First-principles data

W2SSe3 [No. 187], P-6m2 configuration, 15% heteroatomic pairs by HSE06@PBE -> theoretical band gap Eg 1.14 eV
Li2CaSi [No. 123], P4/mmm configuration, 67% heteroatomic pairs by PBE -> theoretical band gap Eg 0.00 eV
Hg2As3I [No. 15] by HSE06@PBE -> theoretical band gap Eg 1.19 eV
BaSrTiSnO6 [Pmmm] by RPBE -> theoretical band gap Eg 2.46 eV
WMoS4 [P-6m2] by HSE06@PBE -> theoretical band gap Eg 1.28 eV; vs measured: WMoS4 (alloy, P63/mmc): band gap = 1.4 eV (photoluminescence at ambient conditions)
In2SeS [No. 164], biaxial ε∥ = -4.5%, (0001) plane by HSE06 -> theoretical band gap Eg 2.01 eV
Mg3S2Se [P-3m1], -2% biaxial strain in the (11-20) plane by HSE06@PBE -> theoretical band gap Eg 2.93 eV
InGaS2 [P-6m2] by PBE+D3(BJ) -> theoretical band gap Eg 1.04 eV
rock salt SnSe [No. 225], lattice fixed to that of PbSe by HSE06 (remark: doubtful: the step to a band edge, which was taken from another method's bands, may not hold here) -> theoretical band gap Eg 0.00 eV; vs measured: unstrained SnSe (orthorhombic distorted rock salt): band gap = 0.9 eV (300 K, indirect)
BiMnO3 [No. 160] by rev-vdW-DF2 -> theoretical band gap Eg 0.00 eV; vs measured: BiMnO3 (monoclinic distorted perovskite, C2/c): band gap = 0.9 eV (powder, soft X-ray emission and absorption)
Si3Ge5 [No. 6], +2% biaxial strain parallel to (010), zero out-of-plane strain by PBEsol (remark: doubtful: the gap is so narrow that the bands may be crossed or inverted) -> theoretical band gap Eg 0.03 eV
CdSn3O4 [No. 99] by HSE06@PBE -> theoretical band gap Eg 0.94 eV
In7NP3As3 [No. 44] by RPBE (remark: doubtful: so small a gap may close between the k-points) -> theoretical band gap Eg 0.03 eV
PtCu [I41/amd] by PBEsol -> theoretical band gap Eg 0.00 eV
cubic BP, biaxial ε∥ = +1.6%, (001) plane by PBE0@PBE -> theoretical band gap Eg 2.30 eV; vs measured: unstrained BP (F-43m): band gap = 2.0 eV (300 K)
InGaO3 [No. 155], biaxial ε∥ = -1.2%, (0001) plane by HSE06@PBE -> theoretical band gap Eg 3.00 eV; vs measured: unstrained InGaO3 (β-Ga2O3 type, C2/m): band gap = 3.3 eV (approximate)
K4ZnP2 [No. 166], biaxial ε∥ = +4.5%, (0001) plane by r2SCAN -> theoretical band gap Eg 1.21 eV
Ru4PdNi3Si4 [No. 6], under uniaxial strain of +0.5% in the [010] direction by r2SCAN -> theoretical band gap Eg 0.00 eV
TaNbCo4 [No. 216], under uniaxial strain of -1% in the [001] direction by PBEsol -> theoretical band gap Eg 0.00 eV
W4Mo [I4/m] by LDA -> theoretical band gap Eg 0.00 eV
SnGeSe2 [No. 26], under uniaxial strain of -1% in the [100] direction by HSE06@PBE -> theoretical band gap Eg 0.97 eV
CaCo2Zn9 [No. 191], -3.6% biaxial strain parallel to (0001), zero out-of-plane strain by PBEsol -> theoretical band gap Eg 0.00 eV
K6IrCrF12 [No. 166] by PBE -> theoretical band gap Eg 2.29 eV
anatase TiO2, shear strain of +3% between the [110] and [001] directions by mBJ -> theoretical band gap Eg 3.20 eV; vs measured: unstrained TiO2 (anatase, I41/amd): band gap = 3.2 eV